Calculated properties

Task: estimate the Tersoff (force field) result for orthorhombic Ge3Si5 in No. 35 (-1.6% strain applied along the [010] axis).
Answer: energy relative to the unstrained cell 2.359 meV/atom and uniaxial stress, positive in tension -2.261 GPa

Q: What does DFT (r2SCAN) give for rhombohedral GaLaO3 in R-3c (+2.4% biaxial strain in the (0001) plane)?
A: The volume is 12.2 Å³ per atom.
When unstrained GaLaO3 (R-3c) is measured, the volume is 11.91 Å³/atom (diffraction).

Task: estimate the HSE06@PBE result for monoclinic Ge2SiN4 in No. 11 (+1% strain applied along the [100] axis).
Answer: calculated smallest direct gap 4.256 eV

Q: What does DFT-PBE give for trigonal AlGa2N3 in No. 156 ((0001) in-plane biaxial strain of +2%)?
A: The calculated band gap is 1.92 eV.
Experimentally, AlGa2N3 (alloy, P63mc) has a band gap of 4.09 eV (film, photoluminescence peak).